## Mg2Hf2ZrTiO10 in Cm
r2SCAN meta-GGA results
computed energy band gap: 3.80 eV

## half-Heusler YNiSb
HSEsol results
computed energy band gap: 0.43 eV

## Zn5SSe2Te2 in R3m, (11-20) facet, 4.1 Å film
DFT-LDA results
computed energy band gap: 2.48 eV

## IrNiGeSi in Pmc2_1, (010) facet, 11.8 Å film
rev-vdW-DF2 results
computed energy band gap: 0.00 eV

## sulvanite-type Cu3NbS4
GGA-PBEsol results
computed energy band gap: 1.64 eV

## GaSb, (110) film, about 11 Å thick, with Bi for the outermost Sb
PBE+D3(BJ) results
computed energy band gap: 0.29 eV

## marcasite-type RuSb2
HSEsol results
computed energy band gap: 0.53 eV
experiment: band gap 0.29 eV (marcasite, single crystal, electrical resistivity)

## CdI2-type SnSe2, nanosheet, 1 layer
DFT-LDA results
computed energy band gap: 0.63 eV
experiment: bulk SnSe2 (P-3m1): band gap 1.0 eV

## InGaP2 in Pmn2_1
PBE+D3(BJ) results
computed energy band gap: 1.06 eV
experiment: In0.5Ga0.5P (alloy): band gap 1.99 eV (13 K, direct)

## ZnSiN2 in R3m, (11-20) facet, 9.1 Å film
PBE+D3(BJ) results
computed energy band gap: 1.19 eV

## Cd3Hg3S3Te2Se in P31m
GGA-PBEsol results
computed energy band gap: 0.00 eV

## W3Ge2Si4, (100) surface slab, about 12 Å thick ({112} on the underlying tetragonal axes), with V for the outermost Si
revPBE results
computed energy band gap: 0.00 eV

## CdZnS2 in P3m1, (11-20) facet, 7.9 Å film
r2SCAN meta-GGA results
computed energy band gap: 2.60 eV

## Mg2PCl in P-6m2, (11-20) facet, 9.0 Å film
DFT-LDA results
computed energy band gap: 1.41 eV

## BiSb3Se2Te4 in Cm
HSE06 hybrid DFT results
remark: doubtful: the gap is so narrow that the bands may be crossed or inverted
computed energy band gap: 0.03 eV

## InSbTe3, nanosheet
DFT-LDA results
computed energy band gap: 0.22 eV